{"formula": "C2GeMo", "sg": "No. 160", "xc": "GGA-PBEsol", "volume [Å³ per atom]": 12.3}
{"formula": "GaInO3 II", "case": "+1.6% axial strain in the [0001] direction", "xc": "HSE06@PBE", "computed smallest direct gap [eV]": 3.308, "observed": "unstrained GaInO3 (β-Ga2O3 type, C2/m): band gap 3.3 eV (approximate)"}
{"formula": "copper tantalum selenide (Cu3TaSe4)", "sg": "No. 215", "case": "keeping the Cu3VSe4 lattice", "xc": "GGA-PBE", "computed smallest direct gap [eV]": 1.968}
{"formula": "ordered Mg0.5Zn0.5S0.5Se0.5", "sg": "No. 156", "xc": "GGA-PBEsol", "lattice constant a [Å]": 3.968, "lattice constant c [Å]": 6.572, "density [g/cm³]": 3.719, "mean distance to the nearest neighbour [Å]": 2.417, "shortest distance from Se to its first shell of neighbours [Å]": 2.435, "longest distance from Se to its first shell of neighbours [Å]": 2.501}
{"formula": "ordered AlAs0.5Sb0.5", "sg": "No. 115", "case": "under biaxial strain of -1% in the (001) plane", "xc": "HSE03", "computed band gap [eV]": 1.23}
{"formula": "NaCl-type scandium monosulfide", "case": "at 2.5 GPa", "xc": "GGA-PBEsol", "lattice constant a [Å]": 5.108, "density [g/cm³]": 3.838, "mean distance to the nearest neighbour [Å]": 2.554, "shortest distance from S to its first shell of neighbours [Å]": 2.554, "longest distance from S to its first shell of neighbours [Å]": 2.554, "change in volume [%]": -2.131, "observed": "ScS (Fm-3m) at ambient pressure: density 3.66 g/cm³ (x-ray); ScS (NaCl type, Fm-3m) at ambient pressure: a = 5.19 Å (298 K)"}
{"formula": "hexagonal sodium antimonide", "sg": "No. 194", "case": "under biaxial strain of -2% in the (0001) plane", "xc": "GGA-PBEsol", "volume [Å³ per atom]": 27.7, "observed": "unstrained Na3Sb (P63/mmc): volume 29.48 Å³/atom (diffraction)"}
{"formula": "KTaO3", "sg": "Pm-3m", "case": "+1.2% biaxial strain in the (001) plane", "xc": "GGA-PBEsol", "remark": "without LO-TO splitting", "highest zone-center phonon frequency [cm⁻¹]": 533, "observed": "unstrained KTaO3 (cubic perovskite, Pm-3m): highest zone-centre phonon 838 cm⁻¹ (232 K, infrared reflectance)"}